r²SCAN run on CsK4LiSb2 in P6_3/mmc finished: electronic contribution to the dielectric constant from r2SCAN = 5.48
r²SCAN run on Ag2ZnSnS4 in I-4 finished: formation energy from the elements = -0.50 eV per atom
GGA-PBEsol run on ThCoSi in I4_1md, wavelength: 633, thickness: 10 finished: b* color value (+ yellow, − blue) = 3, CIELAB chroma = 3, fraction of incident solar radiation absorbed by a flat surface = 41 %, daylight transmittance at a film thickness of 10 nm = 24 %, bandwidth of hyperbolic dispersion = 0.00 eV, reflectance difference between polarizations at 633 nm = 9 points
r2SCAN+rVV10 run on LaRu2Al2B in P4/mmm finished: net spin moment = 0.00 μB per atom
r²SCAN run on LiCa4B3N6 in Im-3m finished: ε_s = 13.5
r²SCAN run on La3YI2O12Cl2 in P2 finished: formation energy from the elements = -2.17 eV per atom
r²SCAN run on Ta5SnH4 in P-4m2 finished: mass per unit volume = 14.22 g cm⁻³, ΔE vs. competing phases = 130 meV atom⁻¹, cohesive energy (E_coh) = 5.30 eV per atom, density of states at the Fermi level = 0.38 per eV per atom
r²SCAN run on Hg2GeO4 in Fddd finished: volume per atom = 14.8 Å³ per atom; vs expt.: volume 14.35 Å³/atom (diffraction)
r²SCAN run on PdPtP4 in P-1 finished: formation energy from the elements = -0.45 eV per atom
r2SCAN+rVV10 run on NaZr2Te6 in Pmm2 finished: mass per unit volume = 5.90 g cm⁻³, ΔE vs. competing phases = 31 meV atom⁻¹, cohesive energy (E_coh) = 4.02 eV per atom, density of states at the Fermi level = 0.13 per eV per atom
r²SCAN run on Ca4IrN3 in P2_1/m finished: net spin moment = 0.00 μB per atom
HSE run on alpha-zinc pyrovanadate finished: theoretical energy gap = 3.95 eV
r2SCAN+rVV10 run on Cs2Se3S2 in P2_12_12_1 finished: volume per atom = 32.9 Å³ per atom
r2SCAN+rVV10 run on HgAl2Te4 in I-4 finished: mass per unit volume = 5.65 g cm⁻³, ΔE vs. competing phases = -28 meV atom⁻¹, cohesive energy (E_coh) = 3.06 eV per atom; vs expt.: density 5.81 g/cm³ (defect chalcopyrite (uncertain))
r²SCAN run on HfTa2B2C in Cmmm finished: net spin moment = 0.00 μB per atom
r2SCAN+rVV10 run on CuFeGa2Te4 in P3m1 finished: net spin moment = 0.00 μB per atom
HSE run on tungsten oxytrichloride (WOCl3) in Immm finished: theoretical smallest valence-to-conduction band separation at the same k-point = 1.21 eV
r²SCAN run on FeSi-type PdAl finished: formation energy from the elements = -0.93 eV per atom; vs expt.: PdAl (phase not stated): formation enthalpy -180 kJ/mol, or -0.95 eV/atom
r2SCAN+D4 run on Ag2TeI6 in P-31m finished: electron density-of-states effective mass = 5.46 m0, minimum CB to CB+1 separation ΔE_min around the CBM = 0.00 eV, smallest principal value of the conduction-band effective mass tensor = 0.54 m0, maximum directional electron effective mass = 0.84 m0, energy separation to the next conduction band at the CBM = 0.41 eV, hole DOS mass = 3.84 m0
r2SCAN+rVV10, averaged at 300 K run on Ge2SiH in P-1 finished: average effective mass of holes = 0.47 m0
r²SCAN run on NaPdH in P4/mmm finished: formation energy from the elements = -0.23 eV per atom
HSE run on ordered ZnTe0.5Se0.5 in I-42d finished: theoretical smallest valence-to-conduction band separation at the same k-point = 2.29 eV; vs expt.: ZnTe0.5Se0.5 (alloy, F-43m): band gap 2.3 eV
r2SCAN+rVV10 run on YBr3(ClO2)2 in P-1 finished: mass per unit volume = 3.80 g cm⁻³, cohesive energy (E_coh) = 3.12 eV per atom
r2SCAN+U run on LiVPO4 in P4_122 finished: site magnetic moment (max.) = 2.17 Bohr magnetons, magnetisation μ_0M = 0.00 T, lowest energy among non-FM spin configurations, referenced to FM = -193 meV per magnetic atom